DFT results

| crystal | space group | system | theory | remark | V/N [Å³/atom] | experiment |
|---|---|---|---|---|---|---|
| GeBiSb3S7 | P3m1, No. 156 | at 2 gigapascals | r2SCAN+rVV10 | - | 22.8 | - |
| Co7Sn4 | P-6m2, No. 187 | - | PET-OMat-S (machine-learned potential) | - | 14.7 | - |
| Na2CoGaO4 | C2/m, No. 12 | - | r²SCAN | - | 9.7 | - |
| MnPtNi6 | P4/mmm, No. 123 | - | SevenNet-l3i5 (machine-learned potential) | - | 11.5 | - |
| PtAl4 | I4/m, No. 87 | - | EAM (force field) | - | 15.5 | - |
| WTiSSe3 | P3m1, No. 156 | - | GFN1-xTB (tight binding) | - | 18.3 | - |
| V2MoRu | Fm-3m | at 1.5 GPa | WC | - | 13.5 | - |
| ScVSi | Pnma, No. 62 | - | PBE | - | 16.6 | - |
| SiSn | P6_3mc, No. 186 | (0001) biaxial strain, ε = -0.5% | PBE | - | 27.6 | - |
| Ti3NiSi4 | Pmm2, No. 25 | at 4 gigapascals | PBE | - | 13.9 | - |
| SiBr4 | P21/c | at 1.5 GPa | CHGNet 0.3.0+D3(BJ) (machine-learned potential) | - | 27.7 | SiBr4 (P21/c) at ambient pressure: volume 33.91 Å³/atom (147 K, diffraction) |
| Sr2Mn2ZnSn3 | I4mm | - | SevenNet-0 (machine-learned potential) | - | 26.9 | - |
| antiperovskite Ti3AlN | - | (001) biaxial strain, ε = +0.75% | WC | - | 13.8 | - |
| NbZrO4 | P-4m2, No. 115 | - | PBEsol | - | 10.6 | - |
| rock-salt HfC | Fm-3m | - | PBE | - | 12.6 | - |
| Au2AgPb | P-6m2, No. 187 | at 0.5 gigapascals | PBE | - | 23.7 | - |
| HfZrTi2O8 | P2 | - | r²SCAN | - | 11.3 | - |
| B20 PtAl | - | - | PBE | - | 14.9 | - |
| Ir2PtPdSi4 | Pm, No. 6 | - | LAK | - | 14.9 | - |
| Pb2Bi2Te5 | P-3m1, No. 164 | - | rVV10 | - | 36.6 | - |
| TiAgAl2 | P4/mmm, No. 123 | at 3 gigapascals | EAM (force field) | doubtful: it relaxed to a cell whose proportions differ from the given one's by over 8% | 16.7 | - |
| GaAlPAs | R3m, No. 160 | - | GFN1-xTB (tight binding) | - | 22.2 | - |
| nickel dioxide (NiO2) | Fd-3m, No. 227 | - | PBE | - | 10.6 | - |
| Heusler LiAg2In | - | - | LAK | - | 19.6 | volume 17.72 Å³/atom (diffraction) |